{"compound": "LaFeCoP2", "space_group": "I-4m2", "method": "PBEsol", "density ρ [g/cm^3]": 6.838, "mean nearest-neighbour distance [Å]": 2.363, "a-axis length [Å]": 3.706, "unit cell dimension c [Å]": 11.16, "average La-site bond length (20 nearest neighbors) [Å]": 3.317}
{"compound": "Ag1 Al1 Ti1", "space_group": "P63/mmc", "method": "PBEsol", "elastic tensor component C33 [GPa]": 176.4, "elastic tensor component C44 [GPa]": 51.24, "νH": 0.290, "longitudinal wave velocity of the polycrystalline aggregate [km/s]": 5.681, "polycrystalline transverse sound velocity [km/s]": 3.091, "Debye characteristic temperature from elastic data [K]": 406.2}
{"compound": "LuVSe4", "space_group": "I41/a", "method": "HSE06", "calculated bandgap energy [eV]": 0.78}
{"compound": "Al1 Pb1 Sc3", "space_group": "Pm-3m", "method": "LDA", "density of states within about 0.2 eV of the Fermi energy [states/eV per atom]": 0.437, "polycrystalline shear modulus in the Voigt-Reuss-Hill approximation [GPa]": 32.01, "Young's modulus (Voigt–Reuss–Hill average) [GPa]": 80.22, "elastic tensor component C11 [GPa]": 154.9, "elastic tensor component C12 [GPa]": 3.74, "elastic tensor component C44 [GPa]": 16.44}
{"compound": "Ni1 Sn1", "space_group": "P63/mmc", "experimental value": "volume = 18.18 Å³/atom (diffraction)", "method": "MS2", "atomic volume [A^3/atom]": 16.6}
{"compound": "TiPtAl", "space_group": "P63/mmc", "system": "+1.2% uniaxial strain along [11-20]", "method": "PBEsol", "density of states within about 0.2 eV of the Fermi energy [states/eV per atom]": 0.667, "strain energy per atom [meV/atom]": 1.524, "uniaxial stress σ (positive in tension) [GPa]": 2.636}
{"compound": "La4CuZn", "space_group": "P4/mmm", "method": "HSE03", "atomic volume [A^3/atom]": 30.7}
{"compound": "In1 Ni6 Ta1", "space_group": "P4/mmm", "method": "r²SCAN", "a-axis length [Å]": 3.662, "unit cell dimension c [Å]": 7.314, "density ρ [g/cm^3]": 10.97, "mean nearest-neighbour distance [Å]": 2.551}
{"compound": "O4 Sc1 V1", "space_group": "P2/c", "method": "PBEsol", "hole conductivity effective mass (directional harmonic mean) [m0]": 1.332, "polycrystalline shear modulus in the Voigt-Reuss-Hill approximation [GPa]": 60.59, "Young's modulus (Voigt–Reuss–Hill average) [GPa]": 161.9, "νH": 0.336, "longitudinal wave velocity of the polycrystalline aggregate [km/s]": 7.468}
{"compound": "Cd2 Mg4 S3 Se3", "space_group": "P3m1", "method": "PET-MAD-S 1.6 (machine-learned potential)", "atomic volume [A^3/atom]": 25.3}
{"compound": "Al3 Au1 Cu1 Ni1 Zr3", "space_group": "P-6", "method": "r²SCAN", "ΔEf [eV/atom]": -0.65}
{"compound": "ordered In0.8Ga0.2As0.8Sb0.2", "space_group": "R3m", "method": "mBEEF", "calculated bandgap energy [eV]": 0.00}
{"compound": "RbHI2", "space_group": "I4/mcm", "method": "PBEsol", "atomic volume [A^3/atom]": 36.6}
{"compound": "B1 In3 N2 P2", "space_group": "P-4m2", "method": "r²SCAN", "density ρ [g/cm^3]": 5.508, "mean nearest-neighbour distance [Å]": 2.134, "a-axis length [Å]": 3.553, "unit cell dimension c [Å]": 10.63, "mean distance between the In site and its first-shell neighbors [Å]": 2.174}
{"compound": "ordered In0.4Ga0.2Al0.4N", "space_group": "R3m", "system": "-1% uniaxial strain parallel to [1-100]", "method": "PBEsol", "remark": "doubtful", "static dielectric constant κ": 11.1}
{"compound": "Fe1 N4", "space_group": "P-1", "system": "(001) plane strained biaxially by -3%", "method": "r²SCAN", "lowest zone-center optical phonon frequency (negative if imaginary) [cm⁻¹]": 335.2}
{"compound": "Cr1 Se1 Te1", "space_group": "P3m1", "method": "r2SCAN+rVV10", "density of states within about 0.2 eV of the Fermi energy [states/eV per atom]": 0.432, "mean Fermi velocity ⟨vF⟩ [10⁵ m/s]": 5.389, "spin polarisation of the electronic states near the Fermi level [%]": 39.01, "maximum local spin moment [μB]": 2.869}
{"compound": "Ti4 Zn1", "space_group": "I4/mmm", "system": "(100) plane strained biaxially by -2.4%", "method": "MACE-MPA-0 (machine-learned potential)", "strain energy per atom [meV/atom]": 12.37, "avg. in-plane stress (+ = tension) [GPa]": -5.018}
{"compound": "Mo8 Ta1", "space_group": "I4/mmm", "system": "under 4.5 GPa", "method": "M11-L", "density of states within about 0.2 eV of the Fermi energy [states/eV per atom]": 0.449}
{"compound": "Au1 Cl1 I1 K1", "space_group": "Cm", "method": "PBEsol", "static dielectric constant κ": 4.1}
{"compound": "C1 Mg1 N2", "space_group": "P63/mmc", "method": "DD-RSH-CAM", "calculated bandgap energy [eV]": 6.47}
{"compound": "Cd1 K1 Li1 O2", "space_group": "P3m1", "method": "MACE-MPA-0 (machine-learned potential)", "bulk modulus [GPa]": 51}
{"compound": "C2 Ta1 Ti1", "space_group": "P-3m1", "method": "OFR2", "density of states within about 0.4 eV of the Fermi energy [states/eV per atom]": 0.267}
{"compound": "Ag1 At1", "space_group": "F-43m", "method": "HISS", "calculated bandgap energy [eV]": 1.85}